SCAN+rVV10 gives Sn<sub>5</sub>C<sub>4</sub>Si<sub>3</sub> (space group P3m1) a density of states within about 0.4 eV of the Fermi level of 0.260 states/eV per atom.

SCAN predicts that KGeSb (space group P3m1) has a formation energy of -0.3 eV per atom.

AM05 predicts that LiScAuGa (space group F-43m) has a volume of 16 Å³ per atom.

PBEsol+SOC gives CoNi<sub>2</sub> (space group Fmmm) a net magnetic moment of 1.0 μB per atom.

r²SCAN predicts that GaAl<sub>4</sub>PSb<sub>4</sub> (space group R3m) (ε<sub>biax</sub> = +3% in the (0001) plane, all other strains zero) has an energy relative to the unstrained cell of 21.05 meV/atom and a mean in-plane stress, positive in tension of 3.828 GPa.

r²SCAN gives Be<sub>3</sub>ZnTe<sub>4</sub> (space group P-43m) a density of 5.186 g/cm³, a mean distance to the nearest neighbour of 2.488 Å, a lattice constant a of 5.779 Å, a mean distance from Zn to its 4 nearest neighbours of 2.598 Å and a mean distance from Be to its 4 nearest neighbours of 2.472 Å.

GGA-PBEsol gives Ba<sub>4</sub>P<sub>2</sub>FBr (space group P2/m) (remark: doubtful) a mean electronic relative permittivity of 6.208 and a long-wavelength refractive index (mean over directions) of 2.492.

Measurements on SnS2 (2H polytype, hexagonal layered, P-3m1) find a band gap of 2.25 eV (single crystal, 300 K, FTIR optical absorption). r²SCAN predicts that stannic sulfide (space group Pna2<sub>1</sub>) has a theoretical band gap of 2.2 eV.

r²SCAN predicts that Rb<sub>3</sub>NbSeTe<sub>3</sub> (space group R3m) (biaxially strained by -1.2% in the (0001) plane) has a volume of 41 Å³ per atom.

LDA predicts that SrCd<sub>2</sub>F<sub>6</sub> (space group P-31m) has a lowest optical phonon at the zone centre (negative if imaginary) of 52.16 cm⁻¹, a mean electronic relative permittivity of 2.423, a long-wavelength refractive index (mean over directions) of 1.557 and a birefringence (extraordinary less ordinary index) of -0.059.

mBJ gives Mg<sub>4</sub>ZnSe<sub>5</sub> (space group I-4m2) a mean electron effective mass of 0.26 electron masses.

r²SCAN predicts that Ga<sub>2</sub>SeTe<sub>2</sub> (space group Imm2) (at p = 2 GPa) has a lattice constant a of 4.085 Å, a lattice constant b of 12.05 Å, a lattice constant c of 5.760 Å, a density of 5.545 g/cm³, a mean distance to the nearest neighbour of 2.456 Å and a shortest distance from Te to its first shell of neighbours of 2.623 Å.

Measurements on BaGa2As2 (P21/c) find a volume of 25.62 Å³/atom (200 K, diffraction). r²SCAN predicts that BaGa<sub>2</sub>As<sub>2</sub> (space group R-3m) has a volume of 26 Å³ per atom.

vdW-DF2 gives Hf2TiRu3Fe3Ge3 (space group Imm2) an energy of mixing from TiRuFeGe and HfRuFeGe in the F-43m structure of 5.037 meV/atom.

M11-L predicts that AuCNS (space group Pnnm) has a mean electron effective mass of 0.82 electron masses.

r²SCAN predicts that Li<sub>6</sub>YLuAs<sub>4</sub> (space group C2/m) (biaxially strained by +3% in the (100) plane) has an energy relative to the unstrained cell of 13.90 meV/atom and a mean in-plane stress, positive in tension of 4.105 GPa.

PET-OMat-S (machine-learned potential) gives TiV<sub>2</sub>Ru (space group F-43m) (at p = 9 GPa) (remark: without LO-TO splitting) a highest zone-center phonon frequency of 292 cm⁻¹.

MACE-MPA-0 (machine-learned potential) gives TaIrTiAl (space group F-43m) (remark: not the ground state) a longitudinal speed of sound in a polycrystal of 4.961 km/s, a transverse speed of sound in a polycrystal of 2.170 km/s and an elastic Debye temperature of 292.4 K.

MACE-MPA-0 (machine-learned potential) gives B4P3Sb (space group P3m1) (remark: without LO-TO splitting) a highest zone-center phonon frequency of 618 cm⁻¹.

r2SCAN+rVV10 predicts that Zn<sub>2</sub>MoWS<sub>8</sub> (space group P2) has a formation energy of -0.5 eV per atom.

WC gives SrLa2TiO6 (space group R-3) a formation energy of -3.4 eV per atom.

rVV10 gives Sc<sub>2</sub>SiGeSe<sub>6</sub> (space group R3) (biaxially strained by -3% in the (0001) plane) (remark: without LO-TO splitting) a highest zone-center phonon frequency of 435 cm⁻¹.

GGA-PBEsol gives stannite Cu<sub>2</sub>HgSiTe<sub>4</sub> (space group I-42m) (-0.8% uniaxial deformation along [100]) a volume of 27 Å³ per atom.

HSE12 gives HfWCu (space group P4/nmm) (remark: without LO-TO splitting) a highest zone-center phonon frequency of 225 cm⁻¹.

r²SCAN predicts that Ga<sub>2</sub>Al<sub>2</sub>As<sub>3</sub>Sb (space group C2) has a formation energy of -0.4 eV per atom.

r²SCAN gives LiAuS (space group Cmcm) (remark: doubtful: it relaxed to a cell whose proportions differ from the given one's by over 8%) a formation energy of -0.8 eV per atom.

r2SCAN+D3(BJ) gives Bi<sub>3</sub>SbS<sub>4</sub>Br<sub>4</sub> (space group P1) a hole mass (harmonic mean over directions) of 1.082 m_e, a highest zone-centre vibration of the computed cell of 321.6 cm⁻¹ and an energy of mixing from SbSBr and BiSBr in the C2/m structure of -4.436 meV/atom.

rVV10 predicts that AgAuS<sub>2</sub> (space group C2/m) (+1% uniaxial deformation along [100]) (remark: without LO-TO splitting) has a highest zone-center phonon frequency of 303 cm⁻¹.

Experimentally, unstrained HfGe2 (Cmcm) has a band gap of 0 eV (a metal, no gap). optB86b-vdW predicts that ZrSi2-type hafnium digermanide (+2% uniaxial deformation along [001]) has a theoretical band gap of 0.0 eV.

LDA gives zinc-blende indium mononitride (biaxially strained by +2.4% in the (001) plane) an energy relative to the unstrained cell of 6.894 meV/atom and a mean in-plane stress, positive in tension of 3.064 GPa.

r²SCAN gives TaCu (space group Cmcm) an electron-phonon coupling constant λ of 0.863 and an electrons' mean free path at 300 K of 2.808 nm.

SevenNet-0 (machine-learned potential) gives Hf2NS (space group P63/mmc) an elastic constant C44 of 60.08 GPa, a Poisson's ratio (Hill average) of 0.320, a longitudinal speed of sound in a polycrystal of 4.676 km/s, a transverse speed of sound in a polycrystal of 2.405 km/s and an elastic Debye temperature of 328.0 K.